Calculated properties

Calculations on ZnCo2Tc [I4/mmm, tetragonal] with PBEsol yield a largest site-resolved magnetic moment of 0.26 Bohr magnetons, a magnetization of 0.15 T and an absolute value of the spin polarization at EF of 16 %.

Calculations on Sn3In2Si2 [Cmcm, orthorhombic] with r2SCAN yield a ρ_calc of 6.10 g/cm3, an E_compound − E_competing phases of 123 meV atom⁻¹, an E_coh of 3.29 eV per atom and a total density of states (TDOS) at EF of 0.36 per eV per atom.

Calculations on RuZrSc2 [Cmcm, orthorhombic] with r2SCAN yield a formation enthalpy of -0.3 eV per atom.

With r2SCAN, we obtain for the (310) surface of Y5ThCo3C6 [Imm2] a work function Φ of 3.5 eV.

With r2SCAN, we obtain for HfUGd2O8 [Pmm2, orthorhombic] a magnetic moment of 0.0 μB/atom.

With r2SCAN, we obtain for In2SiO5 [Immm, orthorhombic] a magnetic moment of 0.0 μB/atom.

Calculations on LaRuSiO5 [R-3m] with r2SCAN yield a formation enthalpy of -2.5 eV per atom.

With anisotropic Eliashberg theory in r2SCAN, we obtain for Ti2AlC MAX phase [P63/mmc] a Tc (anisotropic Eliashberg, r2SCAN) of 0.0 K.

Calculations on La2Mo2O7 [Fd-3m] with r2SCAN yield a magnetic moment of 0.4 μB/atom.

Calculations on CoLa2SrO6 [P21, monoclinic] with r2SCAN+U yield a formation enthalpy of -2.8 eV per atom.

With r2SCANh, we obtain for BeMgS2 [Pna21, orthorhombic] a formation enthalpy of -1.4 eV per atom.

Calculations on ordered Cd0.5Zn0.5SnSb2 [P21, monoclinic] with r2SCAN+rVV10 yield a theoretical Eg of 0.0 eV.

With r2SCAN, we obtain for ZrLa2CaSe6 [Pnnm, orthorhombic] a mean atomic volume of 27 Å3/atom.

With r2SCAN+rVV10, we obtain for Y2C3Sb [P21/c, monoclinic] a magnetic moment of 0.0 μB/atom.

Calculations on Ga3Mn3Mg4 [Cmcm, orthorhombic] with r2SCAN yield a theoretical Eg of 0.0 eV.

Calculations on NiCo3S4 [P1] with r2SCAN+rVV10 yield a mean atomic volume of 14 Å3/atom.

With B3LYP, we obtain for GeWO4 [Pnna, orthorhombic] a theoretical Eg of 3.2 eV.

Calculations on Hf2W3Zn [R-3m] with r2SCAN yield a ρ_calc of 15.32 g/cm3, an E_compound − E_competing phases of 179 meV atom⁻¹, an E_coh of 6.37 eV per atom and a total density of states (TDOS) at EF of 1.01 per eV per atom.

Calculations on B2 RhFe with r2SCAN yield a modulus of rigidity (G) of 86 GPa and an elastic modulus of 227 GPa. Experiment gives it a Young's modulus of 170 GPa (measured Young's modulus).

Calculations on Ga7Ni12GeAs4 [P1, triclinic] with r2SCAN yield a mean atomic volume of 13 Å3/atom.

Calculations on Ga3Cu8Ti5 [P4/mmm, tetragonal] with r2SCAN yield a mean atomic volume of 14 Å3/atom.

With r2SCAN, we obtain for the (11-20) surface of Nb15Al3Sn2 [R-3] a specific surface energy of 2.2 J/m2.

With r2SCAN, we obtain for Ta17CrN9 [Cm, monoclinic] a mean atomic volume of 13 Å3/atom.

Calculations on Sc3B4C [C2/m, monoclinic] with r2SCAN (remark: the magnetic order is undecided) yield a largest site-resolved magnetic moment of 0.06 Bohr magnetons, a magnetization of 0.02 T and an absolute value of the spin polarization at EF of 1 %.

Calculations on Ga3CsTe8Cl12 [P1, triclinic] (start: HSE06) with derived from G₀W₀@HSE06 yield an Eg(G0W0) − Eg(HSE06) of 0.92 eV.

With r2SCAN, we obtain for Ga2ZnSiN4 [Pc, monoclinic] a ρ_calc of 5.55 g/cm3, an E_compound − E_competing phases of 17 meV atom⁻¹ and an E_coh of 4.66 eV per atom.

Calculations on InSc3Se4 [Pmm2, orthorhombic] with r2SCAN+rVV10 yield a formation enthalpy of -1.7 eV per atom.

With r2SCAN, we obtain for Os2FeSc [Fm-3m, cubic] a ρ_calc of 13.55 g/cm3, an E_compound − E_competing phases of 337 meV atom⁻¹, an E_coh of 6.21 eV per atom and a total density of states (TDOS) at EF of 0.55 per eV per atom.

Calculations on Cu5Ti6Ta6O30H [P1, triclinic] with r2SCAN yield a compression modulus of 63 GPa.

With r2SCAN, we obtain for CdI2-type PdTe2 a mean atomic volume of 25 Å3/atom. Experiment gives it a volume of 23.90 Å³/atom (113 K, diffraction).

Calculations on chalcopyrite LiInSe2 [I-42d] with G0W0 with the Wannier-Mott model (from r2SCAN) (remark: with the binding by the Wannier-Mott model) yield a theoretical Eg^opt (G0W0+BSE) of 3.04 eV. Experimentally, LiInSe2 (Pna21) has a band gap of 2.83 eV (298 K).

With r2SCAN, we obtain for LaF [P-3m1, trigonal] a ρ_calc of 5.31 g/cm3, an E_compound − E_competing phases of 240 meV atom⁻¹ and an E_coh of 5.17 eV per atom.